Computed values

When the HgZnSeTe(11-20) surface (P3m1) (thickness t = 6.4 Å) is calculated with r2SCAN+D4 (remark: doubtful: it includes the strain energy of another functional's geometry), the E_surf is 0.21 J m⁻².

When a nanosheet of 3R-molybdenum(IV) selenide (R3m) (1-layer-thick film) is calculated with rVV10, the ionization potential is 5.41 eV.

We ran DFT-PBE on the Zn5S2Se2Te(100) surface (I-4m2) (thickness t = 8.1 Å) and found that its E_surf is 0.29 J m⁻².

When the (110) surface of half-Heusler TiPtGe (F-43m) (8.4 Å film) is calculated with DFT-HSE06 (remark: doubtful: the step to a band edge, which was taken from another method's bands, may not hold here), the calculated energy gap is 0.26 eV.

When a thin (110)-oriented layer of aluminium antimonide (thickness: approx. 8 Å) is calculated with DFT-PBEsol, the work function φ is 4.90 eV.

When a nanosheet of SnPtS4 is calculated with HSE06@PBE, the calculated energy gap is 2.09 eV.

We ran PET-OMat-S+D3(BJ) (machine-learned potential) on a sheet of BiTeI (P63mc) (4 layers) and found that its cleavage energy E_cl is 0.29 J m⁻².

When a neutral zirconium antisite on the titanium site (Zr_Ti) in ZrTiN2 (R-3m) (28-atom host supercell, chemical potentials taken from the elemental phases) is calculated with TPSS (remark: doubtful: it includes the strain energy of another functional's geometry), the formation energy E_f is 0.05 eV.

We ran HSEsol on Pb4SnSe5 (I4/mmm) (remark: doubtful: the k-points may have missed a band edge, or a crossing of bands) and found that its calculated energy gap is 0.26 eV.

We ran DFT-PBE on Si3GeN4O2 (P1) and found that its average nearest-neighbor distance around Si (CN = 4) is 1.715 Å.

When the (11-20) surface of Ru2N (R-3m) (6.8 Å film) is calculated with WC, the N(E) within ~0.2 eV of E_F is 1.108 states/eV per atom.

We ran DFT-r2SCAN on the neutral nitrogen vacancy (V_N) (site 2 of 2) in δ3-molybdenum mononitride (N-rich environment, 32 atoms per supercell) (remark: doubtful: it includes the strain energy of another functional's geometry) and found that its formation energy E_f is 2.35 eV.

In the lab, ZrAg (P4/nmm) shows a volume of 19.85 Å³/atom (diffraction). When gamma-CuTi-type ZrAg is calculated with PET-OMat-S (machine-learned potential), the volume per atom is 20.3 Å³ per atom.

When germanium at the gallium position (Ge_Ga) in InGaAl2O6 (R3) (1 of 4 replaced) is calculated with DFT-PBE, the calculated max. energy gap near E_F is 2.649 eV and the calculated electronic gap between occupied and empty levels is 0.000 eV.

When a nanosheet of Ti2WSSe5 is calculated with DFT-r2SCAN, the E_mix (reference: Ti3SSe5 and W3SSe5 sheets of the same type) is 45.91 meV atom⁻¹.

We ran SevenNet-l3i5 (machine-learned potential) on the LaRu2Si2(101) surface (I4/mmm) (thickness t = 3.9 Å) and found that its E_surf is 1.99 J m⁻².

We ran PW91 on the neutral nitrogen vacancy (V_N) (next to 1 Ga) in Sr6AlGaN6 (P-6) (28-atom host supercell, chemical potentials taken from the elemental phases) (remark: doubtful: it includes the strain energy of another functional's geometry) and found that its formation energy E_f is 1.46 eV.

We ran DFT-PBEsol on a neutral nickel antisite on the zirconium site (Ni_Zr) in ZrNi4Zn (F-43m) (24 atoms/cell) and found that its N(E) within ~0.4 eV of E_F is 0.884 states/eV per atom.

We ran MACE-MPA-0 (machine-learned potential) on SrHfZnCd3Sb4 (Pm) and found that its volume per atom is 26.8 Å³ per atom.

Experiment gives Ta2Ni (I4/mcm) a = 6.216, c = 4.872 Å (diffraction). When CuAl2-type Ta2Ni is calculated with DFT-PBEsol, the unit-cell parameter a is 6.161 Å and the lattice parameter c is 4.810 Å.

When a sheet of W3Se5S is calculated with DFT-PBEsol, the formation energy is -0.64 eV atom⁻¹.

We ran rev-vdW-DF2 on a thin (110)-oriented layer of TiFe (thickness ≈ 8 Å, Co substituted for the outermost Fe) and found that its work function φ is 4.53 eV.

We ran DFT-PBEsol on the (100) surface of GeSiO4 (Cmmm) (12.1 Å film) and found that its ionization potential is 8.05 eV.

We ran HSEsol on a nanosheet of tungsten sulfide selenide (remark: doubtful) and found that its ionization potential is 5.68 eV.

We ran DFT-PBE on the CaZn2As2(10-11) surface (P-3m1) (thickness t = 9.7 Å) and found that its ionization potential is 4.65 eV.

We ran DFT-PBEsol on Br substituting for S in K2MnS2 (Ibam) (12.5% Br) and found that its net spin magnetisation per cell is 19 μB and its largest local magnetic moment (spin contribution) is 4.099 μB.

We ran DFT-PBE on oxygen at the nitrogen position (O_N) (site 3 of 3) in Ta2Nb3N5 (P-6m2) (doped with 20% oxygen) and found that its unit-cell parameter a is 2.950 Å, its lattice parameter c is 14.64 Å, its average distance from the impurity site to the 6 nearest atoms is 2.302 Å and its change in average atomic volume is 0.879 %.

When the NbSiC2(10-10) surface (P63mc) (thickness t = 8.3 Å) is calculated with r2SCAN+rVV10, the work function φ is 4.77 eV.

When a neutral carbon interstitial (C_i) in WMoN2 (P3m1) (32 atoms/cell) is calculated with DFT-PBEsol, the N(E) within ~0.4 eV of E_F is 0.383 states/eV per atom.

We ran DFT-r2SCAN on tantalum at the tungsten position (Ta_W) in tungstic oxide (P-421m) (doped with 12.5% tantalum) and found that its calculated electronic gap between occupied and empty levels is 0.000 eV.

We ran DFT-PBE on vanadium at the germanium position in GeSi2N4 (P21/m) (1 of 4 replaced) and found that its largest local magnetic moment (spin contribution) is 1.044 μB.

We ran DFT-PBE on a neutral Mg vacancy (next to 1 Al, 1 Bi and 10 Mg) in Mg14AlBi (P-6m2) (32-atom cell) and found that its mean radial displacement of the defect's first coordination shell (positive outward) is -0.036 Å and its maximum host-atom displacement Δr_max is 0.159 Å.